- monoclinic Ba2Ca2GeO8Si (space group Pm, no. 6): r²SCAN conduction-band effective mass 0.51 m_0
- monoclinic AlGaO8Sb2 (space group P2, no. 3), biaxial ε∥ = -1%, (001) plane: GGA-PBEsol (remark: without LO-TO splitting) maximum zone-center phonon frequency (no LO-TO splitting) 775 cm^-1
- monoclinic CdSeTe5Zn5 (space group Cm, no. 8): Stillinger-Weber (force field) isotropic shear modulus μ (Hill approximation) 22.65 GPa, polycrystalline Young's modulus (Hill) 59.79 GPa, maximum zone-centre vibrational frequency of the computational cell 296.6 cm^-1, mixing energy relative to Cd6Te5Se and Zn6Te5Se in the Cm structure 8.224 meV per atom, Hill-averaged Poisson ratio 0.320, aggregate compressional wave velocity VP 3.885 km s⁻¹
- tetragonal LaNi2P2 (space group I4/mmm, no. 139), external pressure of 2.5 GPa: r²SCAN lattice parameter a 3.976 Å, unit-cell parameter c 9.562 Å, calculated density 6.992 g/cm^3, mean nearest-neighbour (NN) spacing 2.444 Å, smallest first-neighbour distance of nickel 2.284 Å, longest Ni bond length in the first coordination shell 2.284 Å; vs lab value: LaNi2P2 (I4/mmm) at ambient pressure: a = 4.007, c = 9.632 Å (295 K, X-ray diffraction)
- tetragonal MnSiY (space group P4/nmm, no. 129): rSCAN (remark: doubtful: it includes the strain energy of another functional's geometry) ΔEf -0.63 eV per atom
- trigonal AlIn2PSb2 (space group P3m1, no. 156): GGA-PBEsol isotropic shear modulus μ (Hill approximation) 25.08 GPa, polycrystalline Young's modulus (Hill) 64.83 GPa, elastic stiffness c11 89.52 GPa, elastic stiffness c12 35.38 GPa, elastic stiffness c13 29.62 GPa, elastic stiffness c33 99.92 GPa
- CaSrMgMoO6 (space group F-43m): MS0 volume 12.1 Å3/atom
- tetragonal Ag2S2Sr (space group I41/amd, no. 141), +1% [110] uniaxial strain: GGA-PBEsol strain energy 0.238 meV per atom, σ (uniaxial, tension positive) 0.333 GPa